First-principles data

SSe5Zn6 (#8); PBE; atomic volume 23.0 Å^3/atom
HfN4Nb2Ti (#10), uniaxially strained by +1% along [001]; PET-OMat-S (machine-learned potential); E_strained − E_unstrained 0.789 meV/atom; applied uniaxial stress (σ > 0 for tension) 2.371 GPa
AsBiO6Sr2 (#87); PET-OMat-S+D3(BJ) (machine-learned potential); atomic volume 13.8 Å^3/atom
AlMgO5P (#14), shear strain of +1.12% between the [010] and [001] directions; PBE; calculated E_gap 5.17 eV
Ta3Ti5Si8 (Pmm2); PBE; electronic density of states near the Fermi level (within about 0.4 eV) 0.593 states/eV per atom
NaI (Fm-3m), +2.4% biaxial strain in the (001) plane, other dimensions held; PBEsol (remark: without LO-TO splitting); maximum zone-center phonon frequency (no LO-TO splitting) 121 cm-1 [observed: NaI (Fm-3m): highest zone-centre phonon 115 cm⁻¹ (film, far-infrared transmission)]
rhombohedral Sb (#166), (0001)-plane biaxial strain: +1%; PBEsol (remark: doubtful: the k-mesh, or the interpolation on it, may be too coarse); electronic density of states near the Fermi level (within about 0.2 eV) 0.068 states/eV per atom
CdPbSe2 (#123); LDA; enthalpy of formation -0.44 eV atom⁻¹
Bi2Ge2Te5 (#8), (001)-plane biaxial strain: +0.8%; LDA; E_strained − E_unstrained 1.182 meV/atom; average of the two in-plane principal stresses (tension taken as positive) 0.761 GPa
manganite (HMnO2); r2SCAN; hole conductivity effective mass (directional harmonic mean) 2.843 m0; highest spin magnetic moment among all atomic sites 3.678 Bohr magnetons
Fe2Ni (#139), (001)-plane biaxial strain: +0.8%; PBE; strain perpendicular to the (001) plane -0.714 %
MgO2Zn (#166), (0001)-plane biaxial strain: -1%; rigid-ion Morse (force field); atomic volume 9.2 Å^3/atom
cubic TeZn, (001)-plane biaxial strain: +1%; MACE-MPA-0 (machine-learned potential); E_strained − E_unstrained 1.006 meV/atom; average of the two in-plane principal stresses (tension taken as positive) 0.534 GPa
Ge3Pb (#156); PET-OMat-S (machine-learned potential); enthalpy of formation 0.19 eV atom⁻¹
KLaRu2Se6 (#123); PBE; lattice parameter a 4.881 Å; lattice parameter c 10.17 Å; mass per unit volume 5.854 g/cm3; mean NN distance 2.651 Å
Nb2O5 (#139); SevenNet-l3i5 (machine-learned potential); atomic volume 19.7 Å^3/atom [observed: Nb2O5 (C2/c): volume 11.91 Å³/atom (diffraction)]
NiSi2Ti (#123); PBE; atomic volume 12.8 Å^3/atom
monoclinic AlGaO3, +1.5% (001) biaxial strain, out-of-plane dimension fixed; SevenNet-l3i5 (machine-learned potential); E_strained − E_unstrained 5.724 meV/atom; average of the two in-plane principal stresses (tension taken as positive) 5.708 GPa
B2 RhAl (Pm-3m); PBEsol; atomic volume 13.1 Å^3/atom
Al3B4N8Sc (#6); PBEsol; atomic volume 8.7 Å^3/atom
Pb4Sn2Ta2O13 (Imm2); PBE; CBM effective mass 0.32 m0
Mg3O4Zn (#12); PBEsol+D3(BJ) (remark: doubtful: it includes the strain energy of another functional's geometry); enthalpy of formation -2.52 eV atom⁻¹
cubic O3SnSr (#221); HSE06@PBE; calculated E_gap 2.70 eV [observed: O3SnSr (perovskite, Pnma): optical gap 4.06 eV]
GaPt2W (#225); PBEsol; electronic density of states near the Fermi level (within about 0.2 eV) 0.797 states/eV per atom; average electron speed at the Fermi level 4.528 10⁵ m/s
CdHgSSe (#25); PBEsol; atomic volume 26.9 Å^3/atom
BiGaO4 (#152); revPBE+D3(BJ); calculated E_gap 1.07 eV
AlAsBiGa (#25); PBE; lattice parameter a 4.290 Å; unit-cell edge length b 4.306 Å; lattice parameter c 6.115 Å; mass per unit volume 5.596 g/cm3; mean NN distance 2.593 Å
N2OTi2 (#36); r2SCANh; calculated direct gap Eg,dir 3.211 eV
MoSi4W (#67); PBEsol; enthalpy of formation -0.53 eV atom⁻¹
orthorhombic SiS2 (Ibam), +2.4% biaxial strain in the (001) plane, other dimensions held; PBE+D3(BJ) (remark: without LO-TO splitting); maximum zone-center phonon frequency (no LO-TO splitting) 612 cm-1 [observed: unstrained SiS2 (bulk chain structure of edge-sharing tetrahedra, Ibam): highest zone-centre phonon 630 cm⁻¹ (Raman)]
Au2Sr (#191), (0001)-plane biaxial strain: -1.5%; PBE; atomic volume 26.0 Å^3/atom [observed: unstrained Au2Sr (Imma): volume 24.15 Å³/atom (diffraction)]
NaH (Fm-3m), +2.4% uniaxial strain along [001]; HSE06@PBE; calculated E_gap 4.80 eV